{"compound": "zirconium silicate", "space_group": "#119", "method": "MACE-MPA-0 (machine-learned potential)", "V/N [Å³ per atom]": 11.8, "measured": "ZrSiO4 (I41/amd): volume = 10.93 Å³/atom (diffraction)"}
{"compound": "NiAs-type iron telluride", "method": "PBE", "calculated density [g/cm^3]": 8.148, "average distance from each atom to its closest neighbor [angstrom]": 2.617, "unit-cell edge length a [angstrom]": 4.126, "cell parameter along the c axis [angstrom]": 5.071, "mean Fe-site bond distance (CN = 8) [angstrom]": 2.658, "measured": "a = 3.8, c = 5.651 Å (NiAs type, 298 K); FeTe (tetragonal, P4/nmm): density = 6.8 g/cm³ (298 K)"}
{"compound": "Ge4SSe3", "space_group": "#6", "system": "-2.25% [010] uniaxial strain", "method": "rev-vdW-DF2", "theoretical lowest direct bandgap [eV]": 0.884}
{"compound": "gallium aluminum arsenide GaAlAs2", "space_group": "#156", "method": "PBE+D3(BJ)", "theoretical lowest direct bandgap [eV]": 0.726}
{"compound": "intermetallic RhCu", "space_group": "#221", "system": "P = 12 GPa", "method": "PBE", "V/N [Å³ per atom]": 12.4}
{"compound": "TiNb5W2C4", "space_group": "Pm", "method": "PET-MAD-S 1.6 (machine-learned potential)", "frequency of the lowest Γ-point optical mode (negative values denote imaginary frequencies) [cm⁻¹]": 92.90}
{"compound": "guanajuatite (bismuth selenide)", "method": "PET-OMat-S (machine-learned potential)", "V/N [Å³ per atom]": 30.3, "measured": "volume = 28.11 Å³/atom (diffraction)"}
{"compound": "Be2TeS", "space_group": "P-4m2", "method": "PET-OMAD-S+D3(BJ) (machine-learned potential)", "remark": "without LO-TO splitting", "highest phonon wavenumber at q = 0 (without LO–TO splitting) [cm⁻¹]": 595}
{"compound": "silver tantalum niobium oxide Ag2TaNbO6", "space_group": "#146", "method": "HSE06@PBE", "theoretical lowest direct bandgap [eV]": 3.993}
{"compound": "indium gallium sulfide In2GaS3", "space_group": "#71", "method": "PET-MAD-S 1.6 (machine-learned potential)", "ΔEf [eV/atom]": -0.53}
{"compound": "gallium aluminum phosphide GaAlP2", "space_group": "#156", "system": "P = 1.5 GPa", "method": "GFN1-xTB (tight binding)", "V/N [Å³ per atom]": 21.5}
{"compound": "Pb6Sn2Se7Te", "space_group": "#6", "method": "PET-OMAD-S (machine-learned potential)", "G_VRH [GPa]": 22.14, "VRH Young's modulus [GPa]": 57.47, "Hill-averaged Poisson ratio": 0.298, "longitudinal wave velocity of the polycrystalline aggregate [km/s]": 3.129, "polycrystalline transverse sound velocity [km/s]": 1.679, "Debye temperature from elastic constants [K]": 182.6}
{"compound": "Al4Se3S", "space_group": "#156", "method": "PBE+D3", "theoretical lowest direct bandgap [eV]": 2.215}
{"compound": "Cd4S2SeTe", "space_group": "#6", "method": "PBEsol", "shortest Te–neighbor distance in the first coordination shell [angstrom]": 2.748, "largest Te–ligand distance in the first coordination shell [angstrom]": 2.798}
{"compound": "Ba4TeSe3", "space_group": "Pm-3m", "method": "PBE", "bulk elastic modulus [GPa]": 34}
{"compound": "zirconium titanium silicide ZrTiSi4", "space_group": "#38", "system": "(001)-plane biaxial strain: -0.5%", "method": "PBE", "largest Ti–ligand distance in the first coordination shell [angstrom]": 2.796, "lattice strain perpendicular to the (001) planes [%]": 0.409}